According to PET-OMAD-S (machine-learned potential), CdAs in Pbca (+1.6% biaxial strain in the (001) plane) has a volume of 23.7 Å³ per atom.
According to DFT-LDA, the lithium silver chloride Li<sub>5</sub>AgCl<sub>6</sub> in C2/m (biaxial ε<sub>∥</sub> = +1%, (010) plane) has an energy relative to the unstrained cell of 0.661 meV/atom and a mean in-plane stress, positive in tension of 0.785 GPa.
At the PET-MAD-S 1.6+D3(BJ) (machine-learned potential) level, the gallium nitride GaN (ε_[0001] = -0.5%, uniaxial) shows a volume of 11.2 Å³ per atom. Measurements on unstrained GaN (P63mc) find a volume of 11.52 Å³/atom (diffraction).
At the r2SCAN+rVV10 level, Al2AsSb in R3m (+2% biaxial strain in the (11-20) plane) shows an energy relative to the unstrained cell of 8.609 meV/atom and a mean in-plane stress, positive in tension of 2.647 GPa.